formula; space group; functional; result; observed
langasite-type TaGa3Ca3Si2O14; -; DFT (PBEsol); volume 12.2 Å³/atom; volume 12.35 Å³/atom (diffraction)
ZrSiO4; I41/amd; r2SCAN+D4; theoretical least direct gap 5.50 eV; -